{"formula": "VFe2Sn3", "sg": "Cmmm", "xc": "PBEsol", "volume [Å³/atom]": 18}
{"formula": "AlCoAg14", "sg": "Cmmm", "xc": "PBEsol", "formation energy [eV/atom]": 0.1}
{"formula": "CTe2", "sg": "P41212", "case": "at 2 GPa", "xc": "mTASK", "computed smallest direct gap [eV]": 1.001}
{"formula": "WRu6", "sg": "Immm", "xc": "PET-OMAD-S (machine-learned potential)", "formation energy [eV/atom]": 0.1}
{"formula": "GeH2ClI", "sg": "Pna21", "case": "pressurized to 4 GPa", "xc": "r2SCAN+D3(BJ)", "volume [Å³/atom]": 19}
{"formula": "CrZn", "sg": "P4/mmm", "xc": "vdW-DF-cx+SOC", "remark": "not the ground state; doubtful", "density of states within about 0.2 eV of the Fermi level [states/eV per atom]": 0.735}
{"formula": "elemental chlorine", "sg": "Cmce", "xc": "r2SCAN+D3(BJ)", "mean electron effective mass [m_e]": 3.02}
{"formula": "CaTiAs2O8", "sg": "C2/m", "xc": "HSE06", "mean distance from the Ca site to its 6 nearest neighbours [Å]": 2.449}
{"formula": "TiCo5", "sg": "F-43m", "case": "(001) in-plane biaxial strain of +0.75%", "xc": "LDA", "volume [Å³/atom]": 11}
{"formula": "Rh2O3(II)-type gallium sesquioxide", "xc": "LDA", "volume [Å³/atom]": 9, "experimental value": "Ga2O3 (C2/m): volume 10.44 Å³/atom (273 K, diffraction)"}
{"formula": "Sn9Si2C", "sg": "P3m1", "xc": "MACE-MPA-0 (machine-learned potential)", "elastic constant C44 [GPa]": 15.14, "Poisson's ratio (Hill average)": 0.344, "Vickers hardness (empirical estimate) [GPa]": 2.425, "longitudinal speed of sound in a polycrystal [km/s]": 3.552, "transverse speed of sound in a polycrystal [km/s]": 1.734, "elastic Debye temperature [K]": 187.8}
{"formula": "Ca3MgO12", "sg": "C2", "xc": "optB88-vdW", "remark": "doubtful: it includes the strain energy of another functional's geometry", "formation energy [eV/atom]": -1.8}
{"formula": "SnGeSe2", "sg": "C2/m", "case": "+1% uniaxial strain parallel to [0001]", "xc": "PBEsol", "volume [Å³/atom]": 24}
{"formula": "MgV2O4", "sg": "Cmcm", "case": "magnetic ordering: ferromagnetic", "xc": "BEEF-vdW", "computed band gap [eV]": 0.0}
{"formula": "InGa2TeSe2", "case": "sheet", "xc": "HSE06@PBE", "computed band gap [eV]": 1.9}
{"formula": "InGaAsSb", "sg": "P4/mmm", "xc": "LDA", "volume [Å³/atom]": 22}
{"formula": "ZnTiGa2", "sg": "P4/mmm", "xc": "RPA@r2SCAN", "formation energy [eV/atom]": -0.4}
{"formula": "Pt3Cu2Al", "sg": "Cmmm", "xc": "r2SCAN", "computed band gap [eV]": 0.0}
{"formula": "iron monoboride", "sg": "P-6m2", "case": "+0.75% uniaxial strain parallel to [1-100]", "xc": "MACE-MPA-0 (machine-learned potential)", "energy relative to the unstrained cell [meV/atom]": 0.380, "uniaxial stress, positive in tension [GPa]": 1.913}
{"formula": "TiSn3SSe7", "sg": "P3m1", "xc": "LDA", "formation energy [eV/atom]": -0.5}
{"formula": "Cd3ZnTe4", "sg": "P-43m", "xc": "PBEsol", "hole mass (harmonic mean over directions) [m_e]": 0.152}
{"formula": "Ta5Sb", "sg": "Cmmm", "xc": "HISS+SOC", "computed band gap [eV]": 0.0}
{"formula": "SrZn2Au2Al2", "sg": "R-3m", "xc": "rev-vdW-DF2", "formation energy [eV/atom]": -0.4}
{"formula": "LiPtPd2", "sg": "P4/mmm", "xc": "PBEsol", "remark": "without LO-TO splitting", "highest zone-center phonon frequency [cm-1]": 374}